Formula  Space group  System  Theory  Result  observed
FeGe2  #140  -  PBEsol+DMFT at 600 K with a fixed double counting, paramagnetic  DMFT bandgap Eg in the PM phase 0.0 eV; m*/m_DFT from DMFT 2.62; coefficient of the T-linear electronic heat capacity per formula unit in DMFT 32.7 mJ/(mol K²); maximum DMFT instantaneous local moment √⟨m_z²⟩ 1.90 μ_B; largest dynamically screened local magnetic moment along a single axis in the paramagnetic phase (DMFT) 0.93 μ_B  band gap = 0 eV (metallic, no gap)
LaNi2Al3  #191  double counting: fixed, bands: r2scan, kelvin: 600  r²SCAN+DMFT at 600 K with a fixed double counting, paramagnetic  DMFT bandgap Eg in the PM phase 0.0 eV; m*/m_DFT from DMFT 1.12; coefficient of the T-linear electronic heat capacity per formula unit in DMFT 8.9 mJ/(mol K²); largest dynamically screened local magnetic moment along a single axis in the paramagnetic phase (DMFT) 0.05 μ_B; maximum DMFT instantaneous local moment √⟨m_z²⟩ 0.95 μ_B  -
Ti2TaSi2  P4/mbm  double counting: fixed, bands: pbesol, kelvin: 600  PBEsol+DMFT at 600 K with a fixed double counting, paramagnetic  DMFT bandgap Eg in the PM phase 0.0 eV; m*/m_DFT from DMFT 1.10; coefficient of the T-linear electronic heat capacity per formula unit in DMFT 6.0 mJ/(mol K²); largest dynamically screened local magnetic moment along a single axis in the paramagnetic phase (DMFT) 0.10 μ_B; maximum DMFT instantaneous local moment √⟨m_z²⟩ 1.62 μ_B  -
Fe3GaAl2  #47  -  r²SCAN+DMFT at 600 K with a fixed double counting, paramagnetic  DMFT bandgap Eg in the PM phase 0.0 eV  -
Ti4ZnGa5  #83  -  r²SCAN+DMFT at 600 K with a fixed double counting, paramagnetic  DMFT bandgap Eg in the PM phase 0.0 eV; m*/m_DFT from DMFT 1.19; coefficient of the T-linear electronic heat capacity per formula unit in DMFT 13.8 mJ/(mol K²); instantaneous local moment (DFT+DMFT) 1.608 μ_B; long-lived local magnetic moment (DMFT) 0.15 μ_B  -